Calculated properties

| formula | symmetry | case | method | remark | result | experimental value |
|---|---|---|---|---|---|---|
| CaMg2Sb2 | P-3m1 | - | GW (G₀W₀@PBE) | - | calculated band gap 1.43 eV | - |
| rock-salt BaS | - | biaxial ε∥ = -0.5%, (001) plane | GGA-PBEsol | doubtful | mean electron mass 0.42 m_e | - |
| CaCdC2O6 | R-3 | - | MS2 | doubtful: it includes the strain energy of another functional's geometry | energy of mixing from CaCO3 and CdCO3 in the R-3c structure -0.858 meV/atom | - |
| TaTi2C3 | P-3m1 | - | AM05 | - | density of states within about 0.2 eV of the Fermi level 0.257 states/eV per atom | - |
| hexagonal PdTe | - | - | r²SCAN | - | phonon-limited resistivity at 300 K 27.2 μΩ cm | resistivity 61.7 μΩ cm (NiAs-type hexagonal, single crystal, 300 K, four-probe resistivity) |
| PdTe2 | P-3m1 | - | GGA-PBEsol | - | phonon-limited resistivity at 300 K 17.8 μΩ cm | resistivity 23 μΩ cm (single crystal, 295 K, electrical transport) |
| AlBP2 | R3m | -1.5% biaxial strain in the (11-20) plane | MACE-MPA-0 (machine-learned potential) | - | energy relative to the unstrained cell 3.868 meV/atom; mean in-plane stress, positive in tension -2.561 GPa | - |
| β-SrCN2 | R-3m | +1.6% biaxial strain in the (0001) plane | LDA | - | volume 16.6 Å³/atom | unstrained SrCN2 (R-3m): volume 17.12 Å³/atom (293 K, diffraction) |
| Al | Fm-3m | +0.75% biaxial strain in the (001) plane | r²SCAN | doubtful: the k-mesh, or the interpolation on it, may be too coarse | resistivity from phonons at 300 K (in the basal plane) 2.228 μΩ cm; resistivity from phonons at 300 K (along c) 2.238 μΩ cm; electron-phonon coupling constant λ 0.391; electrons' mean free path at 300 K 25.89 nm | unstrained Al (Fm-3m): resistivity 2.655 μΩ cm (293 K, 99.96% pure), resistivity 2.65 μΩ cm (polycrystal, 293 K, handbook value), electron–phonon coupling constant 0.4 |
| WV2 | Fd-3m | - | r²SCAN | - | phonon-limited resistivity at 300 K 15.8 μΩ cm | - |
| AlBN2 | P-4m2 | - | GGA-PBE | - | calculated band gap 2.66 eV | - |
| NiAs-type MgSe | - | - | GGA-PBEsol | - | volume 20.3 Å³/atom | - |
| WIr2Ag | P4/mmm | - | PET-MAD-S 1.6 (machine-learned potential) | - | lowest optical phonon at the zone centre (negative if imaginary) 93.55 cm⁻¹ | - |
| defect chalcopyrite HgGa2Te4 | - | - | r²SCAN | - | mean electron mass 0.28 m_e | - |
| rock-salt BaSe | Fm-3m | - | GGA-PBEsol | - | density 5.113 g/cm³; mean distance to the nearest neighbour 3.275 Å; lattice constant a 6.550 Å; mean distance from the Ba site to its 6 nearest neighbours 3.275 Å | density 5.02 g/cm³ (B1), a = 6.62 Å (rock-salt) |
| Hf2ZrB6 | R-3m | - | r²SCAN | - | density of states within about 0.4 eV of the Fermi level 0.086 states/eV per atom | - |
| PdAuSnSb | P3m1 | - | PET-MAD-S 1.6 (machine-learned potential) | - | elastic constant C44 17.32 GPa; Poisson's ratio (Hill average) 0.401; longitudinal speed of sound in a polycrystal 3.070 km/s; transverse speed of sound in a polycrystal 1.250 km/s; elastic Debye temperature 150.6 K | - |
| CdPbS2 | P-4m2 | at the lattice parameters of CdHgS2 | PBE0 | - | calculated band gap 1.83 eV | - |
| rutile-type IrO2 | - | - | RPBE | - | volume 11.0 Å³/atom | volume 10.68 Å³/atom (diffraction) |
| Ti | P6/mmm | at a pressure of 4 GPa | MEAM (force field) | without LO-TO splitting | top optical phonon 266 cm-1 | - |
| KMgSb | P4/nmm | - | GGA-PBEsol | - | bulk modulus 24 GPa | - |
| zinc-blende ZnS | - | - | GGA-PBEsol | doubtful | mean lattice thermal conductivity at 300 K 40.69 W/(m K); mean lattice thermal conductivity at 300 K with a single isotope of each element 47.51 W/(m K) | thermal conductivity 26.6 W/(m K) (cubic, single crystal, 298 K) |
| cubic antiperovskite Sr3NSb | - | biaxial ε∥ = +1.6%, (111) plane | GGA-PBEsol | - | volume 27.7 Å³/atom | - |
| A15 Mo3Ga | - | - | GGA-PBEsol | - | density 10.02 g/cm³; mean distance to the nearest neighbour 2.528 Å; lattice constant a 4.912 Å; mean distance from the Ga site to its 12 nearest neighbours 2.746 Å | a = 4.938 Å (35 K, diffraction) |